DFT results

cubic LaAlO3 [Pm-3m] | DFT (LDA) | volume per atom 10.5 A^3/atom; vs observed: volume = 11.08 Å³/atom (diffraction)